DFT results

A free-standing 2D crystal of BiSbTe3 [P2/m, No. 10] (2 layers) was studied in optB88-vdW, where its IP equals 4.9 eV.
When the (110) surface of TiO2 (P42/mnm) is measured, the ionisation energy is 8.2 eV ((110) face). Within DFT (PBEsol), the rutile titanium(IV) oxide(110) surface [P4_2/mnm, No. 136] (13.0 Å film) is found to have an IP of 7.4 eV.